Computed values

compound; space group; theory; result; measured
RbCuZrS3; Cmcm; r2SCAN+rVV10; "lattice constant a 3.748 Å; lattice constant b 14.527 Å; lattice constant c 9.792 Å"; a = 3.76 Å (single crystal, 293 K, single-crystal X-ray diffraction, on the paper's own axes)
InPS4; I-4; SCAN; "lattice constant a 5.733 Å; lattice constant c 9.007 Å"; a = 5.6, c = 9.02 Å (structure determination)